According to DFT (r2SCAN), CuY3Li2Ge3 (P-6m2) has a bulk modulus of 74 GPa.

In experiments on ZrO2 (P21/c), the bulk modulus is 187 GPa (single crystal, average of single-crystal elastic constants from Brillouin scattering). At the DFT (PBE) level, ZrO2 (P21/m) shows a bulk modulus of 146 GPa.